{"formula": "FrAg3S2", "sg": "P-3m1", "xc": "DFT-PBEsol", "bulk modulus [GPa]": 13}
{"formula": "Ga5LuNi", "sg": "P4/mmm", "case": "+4.5% biaxial strain in the (001) plane", "xc": "DFT-PBEsol", "volume [Å³ per atom]": 17.4}
{"formula": "PbGe4SiN8", "sg": "I-4", "xc": "DFT-PBEsol", "calculated band gap [eV]": 1.11}
{"formula": "Au2Ce2O2STe", "sg": "Imma", "xc": "MACE-MPA-0 (machine-learned potential)", "energy of formation [eV per atom]": -1.85}
{"formula": "half-Heusler hafnium nickel stannide", "xc": "SevenNet-0 (machine-learned potential)", "longitudinal speed of sound in a polycrystal [km/s]": 4.034, "transverse speed of sound in a polycrystal [km/s]": 1.758, "elastic Debye temperature [K]": 221.4}
{"formula": "SiTa3", "sg": "I-4", "xc": "DFT-r2SCAN", "density [g/cm³]": 14.10, "mean distance to the nearest neighbour [Å]": 2.584, "lattice constant a [Å]": 10.26, "lattice constant c [Å]": 5.116, "mean distance from the Ta site to its first shell of neighbours [Å]": 2.911, "experiment": "SiTa3 (PTi3 type, P42/n): density 14.11 g/cm³"}
{"formula": "CuCr2S4", "sg": "Fd-3m", "case": "started as I41/amd", "xc": "DFT (LDA)", "calculated band gap [eV]": 0.00, "experiment": "band gap 0 eV (spinel, metallic, no gap)"}
{"formula": "RuGaO4", "sg": "P21/c", "xc": "LAK", "density of states within about 0.4 eV of the Fermi level [states/eV per atom]": 0.196, "spin polarisation near the Fermi level [%]": 59.26, "largest spin moment on one atom [μB]": 1.976}
{"formula": "mercury(I) azide", "sg": "P21/c", "xc": "optB88-vdW", "mean electron mass [electron masses]": 1.90}
{"formula": "Cd4SSe2Te", "sg": "Amm2", "case": "at 8 GPa", "xc": "GW (G₀W₀@r2SCAN)", "calculated smallest direct gap [eV]": 1.307}
{"formula": "Au4Ga3Sb3", "sg": "P3m1", "xc": "WC", "density of states within about 0.2 eV of the Fermi level [states/eV per atom]": 0.383}
{"formula": "AlSe4Ta", "sg": "P2/m", "xc": "rev-vdW-DF2", "energy of formation [eV per atom]": -0.72}
{"formula": "C12H6Se6", "sg": "C2/c", "case": "at 6 GPa", "xc": "r2SCAN+D3(BJ)", "lattice constant a [Å]": 21.64, "lattice constant b [Å]": 9.187, "density [g/cm³]": 3.646, "mean distance to the nearest neighbour [Å]": 1.352, "shortest distance from Se to its first shell of neighbours [Å]": 1.840, "longest distance from Se to its first shell of neighbours [Å]": 1.906, "experiment": "C12H6Se6 (C2/c): a = 24.64, b = 11.077, c = 5.64 Å (single crystal, 295.02 K, single-crystal X-ray diffraction, on the paper's own axes)"}
{"formula": "rutile tungsten(IV) oxide", "xc": "DFT-r2SCAN", "lattice constant a [Å]": 4.979, "lattice constant c [Å]": 2.686, "density [g/cm³]": 10.77, "mean distance to the nearest neighbour [Å]": 1.970, "shortest distance from O to its first shell of neighbours [Å]": 1.970, "longest distance from O to its first shell of neighbours [Å]": 2.052, "experiment": "WO2 (monoclinic, P21/c): density 10.82 g/cm³ (X-ray density)"}
{"formula": "GdPdSn2", "sg": "P4/nmm", "xc": "DFT-PBEsol", "density of states within about 0.2 eV of the Fermi level [states/eV per atom]": 0.601, "spin polarisation near the Fermi level [%]": -15.38, "largest spin moment on one atom [μB]": 6.815}
{"formula": "BaSrBi4O12", "sg": "C2/m", "case": "+0.8% biaxial strain in the (001) plane", "xc": "DFT-r2SCAN", "energy relative to the unstrained cell [meV/atom]": 0.489, "mean in-plane stress, positive in tension [GPa]": 0.749}
{"formula": "As6BiK3Se12", "sg": "P-3", "case": "+2% uniaxial strain along [1-100]", "xc": "DFT-HSE06", "calculated band gap [eV]": 2.09}
{"formula": "MgSnO2", "sg": "Pmn21", "case": "on the lattice of CdSnO2", "xc": "revTPSS", "remark": "doubtful", "mean electron mass [electron masses]": 0.58}
{"formula": "LiCrTe2", "sg": "P-3m1", "xc": "PET-OMat-S (machine-learned potential)", "bulk modulus [GPa]": 43}
{"formula": "C16H8F6O6S2", "sg": "P-1", "case": "at 6 GPa", "xc": "PBEsol+D3(BJ)", "calculated smallest direct gap [eV]": 1.628}
{"formula": "RbCdCl2Br", "sg": "P4/mmm", "xc": "DFT (LDA)", "elastic constant C33 [GPa]": 73.71, "elastic constant C44 [GPa]": 9.87, "Poisson's ratio (Hill average)": 0.330, "longitudinal speed of sound in a polycrystal [km/s]": 3.831, "transverse speed of sound in a polycrystal [km/s]": 1.932, "elastic Debye temperature [K]": 213.3}
{"formula": "AlMo2W", "sg": "P4/mmm", "xc": "PET-MAD-S 1.6 (machine-learned potential)", "bulk modulus [GPa]": 210}
{"formula": "GaNi6Ta", "sg": "P4/mmm", "xc": "DFT-r2SCAN", "density of states within about 0.2 eV of the Fermi level [states/eV per atom]": 0.232}
{"formula": "PbSnTe2", "sg": "P4/mmm", "xc": "GAM", "shear modulus (Hill average) [GPa]": 20.85, "Young's modulus (Hill average) [GPa]": 50.90, "elastic constant C11 [GPa]": 56.33, "elastic constant C12 [GPa]": 26.34, "elastic constant C13 [GPa]": 7.93}
{"formula": "C2HfN2Ti3", "sg": "R-3m", "xc": "OFR2", "volume [Å³ per atom]": 10.3}
{"formula": "ordered GaTe0.5Se0.5", "sg": "P-6m2", "xc": "vdW-DF2", "remark": "without LO-TO splitting", "top optical phonon [cm⁻¹]": 257}
{"formula": "MgV2O5", "sg": "Cmcm", "case": "+2.4% uniaxial strain along [001], other dimensions held", "xc": "vdW-DF-cx", "largest spin moment on one atom [μB]": 0.994}
{"formula": "BaO9Zr4", "sg": "Pmmn", "case": "on the lattice of BaTi4O9", "xc": "DFT-r2SCAN", "hole mass (harmonic mean over directions) [m_e]": 1.573}
{"formula": "Mo5Ni2Ru3", "sg": "Cm", "case": "at 10 GPa", "xc": "optB86b-vdW", "density of states within about 0.2 eV of the Fermi level [states/eV per atom]": 0.926}
{"formula": "lead zirconium oxide", "sg": "Amm2", "xc": "r2SCAN+SOC", "volume [Å³ per atom]": 14.7, "experiment": "volume 14.36 Å³/atom (diffraction)"}
{"formula": "Ba3Ge4In2", "sg": "C2/m", "xc": "DFT-r2SCAN", "volume [Å³ per atom]": 29.3}
{"formula": "Sr3Ru2O7", "sg": "I4/mmm", "xc": "DFT-r2SCAN", "volume [Å³ per atom]": 13.2, "experiment": "volume 12.96 Å³/atom (diffraction)"}